Computed values

SmPt2B2C (I4/mmm), compare: mixture | DFT (LDA) (remark: 4f levels left out) | V_LDA: 12.57 Å^3/atom | LDA-calculated formation enthalpy ΔH_f at 0 K: -0.659 eV/atom
VOF3 (Cc, monoclinic), compare: structure | DFT (LDA) | V_LDA: 11.38 Å^3/atom | LDA-calculated formation enthalpy ΔH_f at 0 K: -2.819 eV/atom [experiment: VOF3 (P21/c): volume = 13.02 Å³/atom (183 K, diffraction)]
PtCu (Pm-3m), compare: structure | DFT (LDA) | V_LDA: 12.83 Å^3/atom | LDA-calculated formation enthalpy ΔH_f at 0 K: -0.087 eV/atom
Ir2Si (Pnma, orthorhombic), compare: mixture | DFT (LDA) | V_LDA: 13.14 Å^3/atom | LDA-calculated formation enthalpy ΔH_f at 0 K: -0.505 eV/atom